Simulation summary

N_O (4-fold site) in rhombohedral InAl3O6 (R3) (with 16.7% nitrogen) was studied in r2SCAN, where its calculated maximum bandgap in the neighbourhood of the Fermi energy equals 2.303 eV and its calculated energy gap between occupied and unoccupied states equals 1.076 eV.
Within HSE06, a two-dimensional structure of H3OCl is found to have a calculated maximum bandgap in the neighbourhood of the Fermi energy of 7.237 eV and a calculated energy gap between occupied and unoccupied states of 7.237 eV.
Ge_Al in orthorhombic cesium alanate (1 out of 4) was studied in r2SCAN, where its calculated maximum bandgap in the neighbourhood of the Fermi energy equals 3.394 eV and its calculated energy gap between occupied and unoccupied states equals 0.000 eV.
Ge_Al (next to 4 P) in trigonal Al3P2As (P3m1) (1 out of 12) was studied in rSCAN (remark: doubtful: the moment doesn't fit the electron count, so bands are partly filled on this k-mesh), where its calculated maximum bandgap in the neighbourhood of the Fermi energy equals 0.811 eV and its calculated energy gap between occupied and unoccupied states equals 0.000 eV.
Within rVV10, monoclinic Ge3Si3N8 (Pm) is found to have a calculated maximum bandgap in the neighbourhood of the Fermi energy of 3.290 eV and a calculated energy gap between occupied and unoccupied states of 3.290 eV.
Within WC, Sc_Ga^× in orthorhombic GaSc3N4 (Pmmm) (cell size N_atoms = 32) is found to have a calculated maximum bandgap in the neighbourhood of the Fermi energy of 0.301 eV and a calculated energy gap between occupied and unoccupied states of 0.301 eV.
GeSi5N8 (Pm) was studied in HSE06@PBE, where its calculated maximum bandgap in the neighbourhood of the Fermi energy equals 5.458 eV and its calculated energy gap between occupied and unoccupied states equals 5.458 eV.
A two-dimensional structure of germanium phosphide (GeP) was studied in LDA, where its calculated maximum bandgap in the neighbourhood of the Fermi energy equals 1.604 eV and its calculated energy gap between occupied and unoccupied states equals 1.604 eV.
C_N in tetragonal Ga4NPAs2 (I-4) (1 out of 4) was studied in PBE, where its calculated maximum bandgap in the neighbourhood of the Fermi energy equals 0.556 eV and its calculated energy gap between occupied and unoccupied states equals 0.000 eV.
Within HSE06@PBE, Ge_Ga in monoclinic In3GaSe2S2 (Pm) (1 out of 4) is found to have a calculated maximum bandgap in the neighbourhood of the Fermi energy of 1.065 eV, a calculated energy gap between occupied and unoccupied states of 0.454 eV, a total spin moment per cell of 0.997 Bohr magnetons and a largest single-site spin moment (m_max) of 0.128 Bohr magnetons.
In_Sc^× (site 2 of 2) in monoclinic Y2Sc2InN5 (Cm) (cell size N_atoms = 30) was studied in PBE, where its calculated maximum bandgap in the neighbourhood of the Fermi energy equals 1.238 eV and its calculated energy gap between occupied and unoccupied states equals 1.238 eV.
Within r2SCAN0, tetragonal Al3NAs2 (I-4m2) is found to have a calculated maximum bandgap in the neighbourhood of the Fermi energy of 1.824 eV and a calculated energy gap between occupied and unoccupied states of 1.824 eV.
P substituting for Ge in Si6C5Ge (R3) (1 in 4) was studied in AM05, where its calculated maximum bandgap in the neighbourhood of the Fermi energy equals 1.400 eV and its calculated energy gap between occupied and unoccupied states equals 0.000 eV.
Within PBE0@PBE, 2H-tungsten ditelluride is found to have a calculated maximum bandgap in the neighbourhood of the Fermi energy of 1.842 eV and a calculated energy gap between occupied and unoccupied states of 1.842 eV. Measurements on WTe2 (1T') find a band gap of 0.06 eV (monolayer, film, epitaxial, approximate, spin-orbit gap, STS and ARPES).
BeZn2S3 (P3m1) was studied in r2SCANh, where its calculated maximum bandgap in the neighbourhood of the Fermi energy equals 4.035 eV and its calculated energy gap between occupied and unoccupied states equals 4.035 eV.
stishovite (SiO2) (P42/mnm) was studied in r2SCAN, where its calculated maximum bandgap in the neighbourhood of the Fermi energy equals 6.309 eV and its calculated energy gap between occupied and unoccupied states equals 6.309 eV. In experiments on it, the optical gap is 8.75 eV (single crystal, 290 K, optical absorption threshold).
Within PBE+D3, CdZnS2 (P-4m2) is found to have a calculated maximum bandgap in the neighbourhood of the Fermi energy of 1.471 eV and a calculated energy gap between occupied and unoccupied states of 1.471 eV.
Within HSE06@PBE, orthorhombic LAO (LaAlO3) (Cmcm) is found to have a calculated maximum bandgap in the neighbourhood of the Fermi energy of 6.124 eV and a calculated energy gap between occupied and unoccupied states of 6.124 eV. In experiments on LaAlO3 (amorphous), the band gap is 5.6 eV.
V_N^× (next to 1 Ga) in hexagonal Sr6AlGaN6 (P-6) (cell size N_atoms = 28) was studied in r2SCAN+rVV10 (remark: doubtful: the moment doesn't fit the electron count, so bands are partly filled on this k-mesh), where its calculated maximum bandgap in the neighbourhood of the Fermi energy equals 0.561 eV and its calculated energy gap between occupied and unoccupied states equals 0.000 eV.
Within PBE0, tetragonal CsRbFCl (P4mm) is found to have a calculated maximum bandgap in the neighbourhood of the Fermi energy of 6.991 eV and a calculated energy gap between occupied and unoccupied states of 6.991 eV.
Within mBJ, a neutral S vacancy in Ag3AsS3 (R3c) (28-atom cell) is found to have a calculated maximum bandgap in the neighbourhood of the Fermi energy of 1.333 eV and a calculated energy gap between occupied and unoccupied states of 1.333 eV. As measured, undoped Ag3AsS3 (R3c) has a band gap of 2.0 eV (approximate).
Within SCAN, Br_Cl in rhombohedral CsLaAsCl (R3m) (1 out of 7) is found to have a calculated maximum bandgap in the neighbourhood of the Fermi energy of 1.828 eV and a calculated energy gap between occupied and unoccupied states of 1.828 eV.
Within TPSS, wurtzite zinc telluride (biaxially strained by +1% in the (0001) plane) is found to have a calculated maximum bandgap in the neighbourhood of the Fermi energy of 1.322 eV and a calculated energy gap between occupied and unoccupied states of 1.322 eV. When ZnTe (P63mc) is measured, the band gap is 2.3 eV (nanostructure, micro-photoluminescence of single nanowires at room temperature).
orthorhombic Pb4SSe3 (Pmmm) was studied in PBE0@PBE, where its calculated maximum bandgap in the neighbourhood of the Fermi energy equals 1.102 eV and its calculated energy gap between occupied and unoccupied states equals 1.102 eV.
trigonal SnGe2S3 (P3m1) was studied in rev-vdW-DF2, where its calculated maximum bandgap in the neighbourhood of the Fermi energy equals 0.294 eV and its calculated energy gap between occupied and unoccupied states equals 0.294 eV.
monoclinic zinc metasilicate (ZnSiO3) (C2/m) was studied in HSE06@PBE, where its calculated maximum bandgap in the neighbourhood of the Fermi energy equals 4.825 eV and its calculated energy gap between occupied and unoccupied states equals 4.825 eV.
A neutral P-on-Ti antisite in a sheet of TiPBr (36-atom cell) was studied in LDA, where its calculated maximum bandgap in the neighbourhood of the Fermi energy equals 0.783 eV and its calculated energy gap between occupied and unoccupied states equals 0.000 eV.
Within HSE06@PBE, O_i^× in tetragonal MgZn4O5 (I-4) (cell size N_atoms = 30) is found to have a calculated maximum bandgap in the neighbourhood of the Fermi energy of 3.093 eV and a calculated energy gap between occupied and unoccupied states of 3.093 eV. As measured, Mg0.2Zn0.8O (wurtzite, P63mc) has a band gap of 3.58 eV (film, 300 K, UV-Vis transmittance and reflectance).
Hf substituting for La in hexagonal La2O3 (P-3m1) (1 in 12) was studied in PBEsol, where its calculated maximum bandgap in the neighbourhood of the Fermi energy equals 3.608 eV and its calculated energy gap between occupied and unoccupied states equals 0.000 eV. In the lab, undoped La2O3 (P-3m1) shows a band gap of 6.0 eV (indirect, approximate).
Within r2SCAN, GaAl5As6 (Pmm2) is found to have a calculated maximum bandgap in the neighbourhood of the Fermi energy of 1.831 eV and a calculated energy gap between occupied and unoccupied states of 1.831 eV.
Within HSEsol, rhombohedral NiS2O8 (R3) is found to have a calculated maximum bandgap in the neighbourhood of the Fermi energy of 1.376 eV and a calculated energy gap between occupied and unoccupied states of 1.376 eV.
Within r2SCAN, trigonal magnesium antimonide (Mg3Sb2) (P-3m1) is found to have a calculated maximum bandgap in the neighbourhood of the Fermi energy of 0.598 eV and a calculated energy gap between occupied and unoccupied states of 0.598 eV. When it is measured, the band gap is 0.82 eV (0 K).